Computed values

## disodium tellurite (P2₁/c)
r²SCAN+rVV10 results
theoretical band gap Eg: 3.3 eV

## huntite-type yttrium aluminum borate
DFT-r2SCAN results
theoretical band gap Eg: 6.1 eV
experiment: optical gap 7.5 eV (ultraviolet transmission cutoff)